We ran DFT-PBE on austenitic Ni2MnGa (under biaxial strain of -1% in the (001) plane) and found that its net spin moment is 1.0 Bohr magnetons per atom. As measured, unstrained Ni2MnGa (Fm-3m) has a saturation moment per atom of 1 μB (bulk samples).

When potassium cobalt trifluoride (KCoF3) [P4/mmm, no. 123] (under an applied pressure of 4.5 GPa) is calculated with DFT-PBEsol, the net spin moment is 0.0 Bohr magnetons per atom.

When MnSbSe2I [C2/m] (spins alternating (001) planes) is calculated with WC, the net spin moment is 0.0 Bohr magnetons per atom.

When Hf2MoMnAl2 [Amm2] (+2% biaxial strain in the (010) plane, other dimensions held) is calculated with DFT-PBE, the net spin moment is 0.2 Bohr magnetons per atom.

When chromium mononitride (CrN) [I4/mmm, no. 139] (under an applied pressure of 10 GPa) is calculated with DFT-PBE, the net spin moment is 0.0 Bohr magnetons per atom.

When Mo6Co7 [R-3m] (+1.6% biaxial strain in the (0001) plane) is calculated with DFT-PBE, the net spin moment is 0.1 Bohr magnetons per atom.

When MnAlF5 [Cmcm, no. 63] (alternating spin-up and spin-down (001) planes) is calculated with mBJ, the net spin moment is 0.0 Bohr magnetons per atom.

When MnNi5O8 [F-43m] is calculated with DFT-r2SCAN, the net spin moment is 0.9 Bohr magnetons per atom.

We ran DFT-PBE on Fe3PtNi8 [C2/m, no. 12] and found that its net spin moment is 1.2 Bohr magnetons per atom.

When cesium hexafluoromanganate(IV) (Cs2MnF6) [Fm-3m, no. 225] is calculated with PBE0, the net spin moment is 0.3 Bohr magnetons per atom.

We ran PW91 on Ag4PdCoSn2 [Pm, no. 6] and found that its net spin moment is 0.1 Bohr magnetons per atom.

We ran DFT (LDA) on VSn3S7Se [P3m1, no. 156] and found that its net spin moment is 0.1 Bohr magnetons per atom.

When ThFe2 [Fd-3m] is calculated with DFT-r2SCAN, the net spin moment is 1.3 Bohr magnetons per atom.

We ran DFT-r2SCAN on Mo2NiCo [P3m1, no. 156] and found that its net spin moment is 0.4 Bohr magnetons per atom.

We ran PBE+U on cobalt monoxide (CoO) [R3m, no. 160] (under biaxial strain of -1% in the (0001) plane) and found that its net spin moment is 0.0 Bohr magnetons per atom.

We ran WC on MnVAsP [P3m1, no. 156] and found that its net spin moment is 0.4 Bohr magnetons per atom.

When cesium hexachlororhenate (Cs2ReCl6) [Fm-3m, no. 225] is calculated with DFT-PBE, the net spin moment is 0.3 Bohr magnetons per atom.

When NaTiNBr [R3m] (-1.5% biaxial strain in the (0001) plane) is calculated with DFT-PBEsol, the net spin moment is 0.2 Bohr magnetons per atom.

We ran DFT (LDA) on inverse Heusler Mn2CoGe [F-43m] and found that its net spin moment is 0.7 Bohr magnetons per atom. Experimentally, Mn2CoGe (F-43m) has a saturation moment per atom of 0.7475 μB (polycrystal, 5 K, SQUID).

When Fe3NiC [Pm-3m, no. 221] is calculated with DFT (LDA), the net spin moment is 1.2 Bohr magnetons per atom.

We ran DFT-PBE on MgMnTe2 [P3m1, no. 156] (remark: not the ground state) and found that its net spin moment is 1.2 Bohr magnetons per atom.

When Mn3ZnSSe3 [Pm, no. 6] is calculated with DFT-PBE, the net spin moment is 1.9 Bohr magnetons per atom.

We ran DFT-r2SCAN on Sr3Ni2Sn4O14 [C2, no. 5] and found that its net spin moment is 0.1 Bohr magnetons per atom.

We ran r2SCAN0 on rutile FeF2 [P42/mnm] (+1% uniaxial strain along [001]) and found that its net spin moment is 0.0 Bohr magnetons per atom. Measurements on FeF2 (amorphous) find a saturation moment per atom of 1.3 μB (film, approximate; saturated at high field, below 21 K, magnetization).

When Li7Mn4IrO12 [C2] is calculated with DFT-HSE06, the net spin moment is 0.6 Bohr magnetons per atom.

When manganese(II) titanate-II (under an applied pressure of 4 GPa) is calculated with PBE+U, the net spin moment is 0.0 Bohr magnetons per atom.

When BaSrRu2O6 [P4/mmm, no. 123] (under biaxial strain of -3% in the (001) plane) is calculated with DFT-PBE (remark: doubtful), the net spin moment is 0.3 Bohr magnetons per atom.

When an isolated sheet of Hf3VSSe7 is calculated with DFT-PBEsol, the net spin moment is 0.1 Bohr magnetons per atom.

When CoAgAl2 [P4/mmm, no. 123] is calculated with DFT-r2SCAN, the net spin moment is 0.2 Bohr magnetons per atom.

When NaVPO5 [C2/c, no. 15] (alternating spin-up and spin-down (001) planes) is calculated with r2SCAN+rVV10, the net spin moment is 0.0 Bohr magnetons per atom.

We ran DFT (LDA) on MoVP2I2 [P-6m2, no. 187] (remark: doubtful) and found that its net spin moment is 0.3 Bohr magnetons per atom.

We ran DFT-PBEsol on Fe3AlH [Pm-3m] (spins ferromagnetic) and found that its net spin moment is 1.2 Bohr magnetons per atom.